We ran DFT (r2SCAN) on Mg₂MnGa₆ in R-3m and found that its volume per atom is 18 Å³/atom.

We ran DFT (r2SCAN) on CrCoSi in Pnma and found that its volume per atom is 12 Å³/atom.

When Pa₂MgIr₂ in P4/mbm is calculated with DFT (r2SCAN), the volume per atom is 21 Å³/atom.

When MgFeBr₄ in P-1 is calculated with r²SCAN+U, the volume per atom is 28 Å³/atom.

We ran r²SCAN+rVV10 on AgAl₅S₈ in F-43m and found that its volume per atom is 18 Å³/atom.

When NaNO3 (R-3c) is measured, the volume is 12.28 Å³/atom (diffraction). We ran hybrid DFT (HSE06) on nitratine (NaNO₃) and found that its volume per atom is 13 Å³/atom.

When Sc₄ZrN₄ in C2/m is calculated with DFT (r2SCAN), the volume per atom is 13 Å³/atom.

We ran DFT (r2SCAN) on Zn₂SiSe₄ in I-42m and found that its volume per atom is 24 Å³/atom.

Experiment gives Lu2O3 (Ia-3) a volume of 14.04 Å³/atom (diffraction). We ran DFT (r2SCAN) on cubic Lu₂O₃ and found that its volume per atom is 14 Å³/atom.

When ZnTi₄N₃ in Cmcm is calculated with DFT (r2SCAN), the volume per atom is 11 Å³/atom.

When Rb₄OCl₂ in I-42d is calculated with r²SCAN+rVV10, the volume per atom is 29 Å³/atom.

When CrCoSi₂ in P2₁ is calculated with DFT (r2SCAN), the volume per atom is 11 Å³/atom.

We ran DFT (r2SCAN) on LaIrO₃ in Pnma and found that its volume per atom is 13 Å³/atom.

When Al₂SiSe in I-42d is calculated with rev-vdW-DF2, the volume per atom is 24 Å³/atom.

We ran r²SCAN+rVV10 on Ag₂HgGeSe₄ in I-42m and found that its volume per atom is 26 Å³/atom.

When PbAu₃O₆ in C2/m is calculated with DFT (r2SCAN), the volume per atom is 15 Å³/atom.